Rb4KAgTe2H2 (I4/mmm)
functional: PET-MAD-S 1.6 (machine-learned potential)
Voigt–Reuss–Hill shear modulus: 9.10 GPa
isotropic Young's modulus in the Voigt–Reuss–Hill (VRH) scheme: 23.48 GPa
maximum phonon frequency at Γ (simulation cell): 1342 cm⁻¹
isotropic Poisson ratio (VRH): 0.290
longitudinal acoustic velocity (polycrystalline average): 2.787 km s⁻¹
transverse acoustic velocity v_T in polycrystalline form: 1.516 km s⁻¹

cobalt(II) telluride (P6_3/mmc, no. 194)
functional: hybrid DFT (HSE06)
calculated E_g: 0.0 eV

Ba4Se3Te (Pmmm)
functional: MGGAC
remark: doubtful
CBM effective mass: 0.42 m_0

Cs2HfBr4I2 (I4/mmm, no. 139)
functional: DFT (r2SCAN)
remark: doubtful
CBM effective mass: 1.42 m_0

sodium tin trichloride (R3c, no. 161)
functional: DFT (r2SCAN)
heat of formation: -1.5 eV/atom

ordered In0.75Ga0.25 (I4/mmm, no. 139)
functional: PET-OMat-S (machine-learned potential)
V/N: 25 Å³/atom

Na2HgBi (Cmcm)
functional: SevenNet-0 (machine-learned potential)
remark: doubtful: it relaxed to a cell whose proportions differ from the given one's by over 8%
bulk elastic modulus: 16 GPa

magnesium silver phosphide (MgAgP) (P4/nmm, no. 129)
functional: DFT (PBEsol)
bulk elastic modulus: 88 GPa

Zn3SSe2 (Immm, no. 71)
functional: BEEF-vdW
V/N: 19 Å³/atom

Cu2GeS3 (Cmc21)
functional: DD-RSH-CAM
calculated direct band gap: 1.839 eV
lab value: Cu2GeS3 (Cc): band gap = 1.59 eV (exciton photoluminescence)

cobalt aluminum germanide (CoAlGe) (P4/nmm, no. 129), +2% (110) biaxial strain, out-of-plane dimension fixed
functional: r2SCAN+rVV10
magnetic moment per atom: 0.2 μB/atom

NaAuBaTeSe (P2, no. 3), uniaxial ε_[010] = -2.4%, ε_⊥ = 0
functional: DFT (PBEsol)
lowest zone-center optical phonon frequency (negative if imaginary): 35.35 cm⁻¹
direction-averaged optical dielectric constant: 6.455
mean long-wavelength refractive index: 2.541

titanium gallium nitride (Ti2GaN) (R-3m, no. 166), [1-100], [0001] shear strain component = +0.75%
functional: hybrid DFT (HSE06)
lowest zone-center optical phonon frequency (negative if imaginary): 130.5 cm⁻¹

cuprite cuprous oxide, (111) in-plane biaxial strain of +1.5%
functional: DFT (r2SCAN)
lattice constant a: 4.262 Å
calculated density: 6.144 g/cm³
mean nearest-neighbour distance: 1.845 Å
minimum first-shell distance around Cu: 1.842 Å
maximum distance from Cu to its first-shell neighbors: 1.848 Å
strain perpendicular to the (111) plane: -2.700 %
lab value: unstrained Cu2O (Pn-3m): a = 4.25 Å; unstrained Cu2O (cubic, Pn-3m): density = 6 g/cm³

Ir2RhCu intermetallic (Pmm2, no. 25)
functional: r2SCAN+SOC
V/N: 14 Å³/atom

ordered Cd0.5Zn0.5In2O4 (R3m, no. 160), +1.6% (0001) biaxial strain, out-of-plane dimension fixed
functional: DFT (r2SCAN)
average in-plane normal stress (+ tensile, − compressive): 5.449 GPa

ordered NaMgP0.5Sb0.5 (P4mm, no. 99)
functional: DFT (PBEsol)
lowest zone-center optical phonon frequency (negative if imaginary): 74.05 cm⁻¹

Fe2Ni intermetallic (Cmmm, no. 65)
functional: DFT (PBEsol)
V/N: 11 Å³/atom

α-N (Pa-3)
functional: vdW-DF3-opt1
remark: doubtful: the result may have an error that comes from the set-up or the analysis
lowest zone-center optical phonon frequency (negative if imaginary): -26.25 cm⁻¹

SrGa2B2N (I4/mmm, no. 139)
functional: SevenNet-0 (machine-learned potential)
V/N: 14 Å³/atom

francium silver copper selenide (FrAgCu2Se2) (C2/m, no. 12), (010) in-plane biaxial strain of -1%
functional: DFT (PBEsol)
remark: without LO-TO splitting
highest Γ-point phonon frequency: 332 cm⁻¹

BaPtAuIn intermetallic (R3m, no. 160)
functional: DFT (r2SCAN)
phonon contribution to the basal-plane electrical resistivity at 300 K: 15.73 μΩ·cm
phonon-limited resistivity along the c axis at 300 K: 80.84 μΩ·cm
λ_ep: 0.452
electron mean free path at 300 K: 7.633 nm

cesium potassium yttrium chloride (Cs2KYCl6) (Fm-3m, no. 225), same cell size and shape as Cs2KScCl6
functional: optB88-vdW
calculated direct band gap: 5.214 eV

Be3CdS2Se2 (R3m)
functional: SevenNet-l3i5 (machine-learned potential)
elastic stiffness c44: 23.20 GPa
isotropic Poisson ratio (VRH): 0.326
longitudinal acoustic velocity (polycrystalline average): 5.276 km s⁻¹
transverse acoustic velocity v_T in polycrystalline form: 2.682 km s⁻¹
θ_D from the mean sound velocity: 340.1 K